K4BaGe3O9 (C2): theory against experiment

Volume
- calculated, r2SCAN: 17.31 Å³/atom
- expt.: 17.34 Å³/atom (diffraction)